Compound & Symmetry & Method & V/N [Å³ per atom] & expt. \\
\hline
Ga2Se3 & P3m1 & r²SCAN+rVV10 & 23 & Ga2Se3 (Cc): volume 24.56 Å³/atom (diffraction) \\